Simulation summary

DFT (PBEsol) predicts that Al3PSb2 (P3m1) (uniaxial [0001] strain of -0.8%) (remark: without LO-TO splitting) has an ω_max(Γ) of 431 cm^-1.
DFT (PBEsol) predicts that TlSiO3 (P-31m) has a lowest zone-center optical phonon frequency (negative if imaginary) of 22.29 cm^-1.
SG4 predicts that YCu2GeAs (I4mm) has a formation energy from the elements of -0.6 eV atom⁻¹.
PET-OMAD-S+D3(BJ) (machine-learned potential) predicts that In3GaP3As (Pm) ((001) in-plane biaxial strain of -2.25%, no out-of-plane cell relaxation) (remark: without LO-TO splitting) has an ω_max(Γ) of 378 cm^-1.
DFT (PBEsol) gives Hf2RhCu3 (P4mm) a lowest zone-center optical phonon frequency (negative if imaginary) of 76.90 cm^-1.
r2SCAN meta-GGA gives Ga2B2P3Sb (R3m) a lowest zone-center optical phonon frequency (negative if imaginary) of 72.30 cm^-1.
As measured, Al (Fm-3m) has a volume of 16.41 Å³/atom (diffraction). PET-OMAD-S (machine-learned potential) gives hcp aluminium an atomic volume of 16 A^3/atom.
PET-OMAD-S+D3(BJ) (machine-learned potential) gives Cs2LiAlCl6 (Fm-3m) a bulk modulus B0 of 29 GPa.